Calculated properties

## AgCuHg (Imma)
DFT-LDA results
calculated band gap: 0.00 eV

## GaB₂N₂As (Cm), biaxially strained by +2.4% in the (001) plane
GGA-PBEsol results
calculated band gap: 0.67 eV

## PbSnO₃ (Amm2), biaxially strained by +1.5% in the (010) plane
r²SCAN+rVV10 results
calculated band gap: 1.31 eV
observed: unstrained PbSnO3 (Fd-3m): band gap 2.8 eV (powder, UV-vis diffuse reflectance)

## ordered Sn₀.₁₂₅Si₀.₈₇₅C (P3m1), biaxially strained by -1.2% in the (0001) plane
r²SCAN+SOC results
calculated band gap: 1.00 eV

## Si₂SbAsTe₅ (P3m1), P3m1 configuration, 20% heteroatomic pairs
r²SCAN results
calculated band gap: 0.00 eV

## Cr₂VWMn₄ (R3̄m), biaxially strained by +2.25% in the (0001) plane, cell otherwise fixed
revPBE results
calculated band gap: 0.00 eV

## Sb₂S₃, freestanding sheet, in the Sb₂Se₃ lattice
DFT-LDA results
calculated band gap: 0.68 eV

## KZn4BiO3 (P-6m2)
PBE+D3(BJ) results
calculated band gap: 0.00 eV

## Au₂PbS₃ (Cc), uniaxially strained by +1% along [010], zero transverse strain
optB86b-vdW results
calculated band gap: 0.31 eV

## GaAlO3 (Cm), +1.5% biaxial strain in the (100) plane
WC results
calculated band gap: 3.02 eV
observed: GaAlO3 (alloy, R-3c): band gap 6.45 eV (film, XPS energy-loss onset)

## Sn₂VSe₃Te₃ (P3m1)
optB88-vdW results
calculated band gap: 0.00 eV

## Cu3PS4 (Pmn21)
HSE06+D3(BJ) results
calculated band gap: 2.33 eV

## Co₂AuNiAs₂ (P6̄2m)
GGA-PBE results
calculated band gap: 0.00 eV

## wurtzite MgO (P63mc), +3% biaxial strain in the (11-20) plane, other dimensions held
GW (G0W0@PBE) results
calculated band gap: 5.32 eV
observed: unstrained MgO (rock salt, Fm-3m): band gap 7.7 eV

## CoSi (Pmmn)
MS2 results
calculated band gap: 0.00 eV

## HfSn₃S₈ (P4̄m2)
PBE+D3(BJ) results
calculated band gap: 0.00 eV